DFT results

At the PBEsol+DMFT level, the (010) surface of LaNiO3 in C2/c (5.4 Å film) shows a calculated bandgap of 0.4 eV. In experiments on bulk LaNiO3 (phase not stated), the band gap is 0 eV (metallic, no gap).

At the DFT (PBEsol) level, orthorhombic Co6IrNi5 in Immm shows a calculated bandgap of 0.0 eV.

According to GLLB-SC, tetragonal Ga2GeSe in I-42d has a calculated bandgap of 0.8 eV.

According to HSE12s, the (100) surface of Hf2Ta3VC6 in C2/m (4.7 Å film) has a calculated bandgap of 0.0 eV.

According to r²SCAN+D3(BJ)-ATM, the (100) surface plane of tetragonal CuOSSc in P4/nmm (slab thickness = 14.4 Å) (remark: doubtful: the cells may differ in a second way, such as a distortion that only some of them made, so their differences needn't come from the stated change) has a calculated bandgap of 1.9 eV.

At the HISS level, the (110) surface of BeO in F-43m (8.1 Å film) shows a calculated bandgap of 8.2 eV. When bulk BeO (wurtzite, P63mc) is measured, the band gap is 10.6 eV.

At the HSE06+D3(BJ) level, 1T-Se2Ta in P-3m1 shows a calculated bandgap of 0.0 eV. Measurements on Se2Ta (2H, P63/mmc) find a band gap of 0 eV (a metal, no gap).

According to DFT (PBEsol), tetragonal Fe2Ir3Zn in P4/mmm has a calculated bandgap of 0.0 eV.

According to r²SCAN+rVV10, the (001) surface plane of tetragonal Al5V4 in I4/mmm (slab thickness = 5.3 Å) has a calculated bandgap of 0.0 eV.

According to DFT (PBEsol), a (110) film of Au8Sb (about 13 Å thick, with Ag for the outermost Au) has a calculated bandgap of 0.0 eV.

At the HISS+SOC level, the (100) surface plane of monoclinic F6SrTe in C2/m (slab thickness = 8.9 Å) shows a calculated bandgap of 6.9 eV.

According to HSE06 hybrid DFT, the (010) surface of RaS2 in C2/c (9.6 Å film) has a calculated bandgap of 2.8 eV.

At the HSEsol+SOC level, the (001) surface plane of cubic GeIrLa in P213 (slab thickness = 6.5 Å) shows a calculated bandgap of 0.0 eV. Experiment gives bulk GeIrLa (tI12 (LaPtSi), I41md) a band gap of 0 eV (a metal, no gap).

According to mBEEF, trigonal Cu3Ta2Ti2 in P3m1 has a calculated bandgap of 0.0 eV.

At the DFT-LDA level, the (010) surface of Ti4MoBi in C2/m (3.4 Å film) shows a calculated bandgap of 0.0 eV.

At the HISS level, the (110) surface plane of tetragonal AlAu5Zn4 in P4/mmm (slab thickness = 6.7 Å) shows a calculated bandgap of 0.0 eV.

According to AM05, monoclinic B4NbV3 in Cm has a calculated bandgap of 0.0 eV.

According to DFT (PBEsol), the (100) surface of CaZnPtGe2 in I-4m2 (6.2 Å film) has a calculated bandgap of 0.0 eV.

According to TM, a (001) thin film of B2MoNi (about 13 Å thick, orientation given in the ordered crystal's axes, with platinum in place of the outermost nickel) has a calculated bandgap of 0.0 eV.

According to HSE06 hybrid DFT, the (11-20) surface plane of trigonal CMn6N2 in P-31m (slab thickness = 4.7 Å) has a calculated bandgap of 0.0 eV.

According to DFT (PBEsol), the (110) surface of MgAgCuIn in F-43m (6.9 Å film) has a calculated bandgap of 0.0 eV.

According to mBEEF, the (101) surface of SrPd4Si4 in I4/m (8.0 Å film) has a calculated bandgap of 0.0 eV.

According to DFT (PBEsol), tetragonal CdHgTe4Zn2 in I-42m has a calculated bandgap of 0.5 eV.

At the HISS+SOC level, the (11-20) surface of Ta2VC2 in R-3m (7.7 Å film) shows a calculated bandgap of 0.0 eV.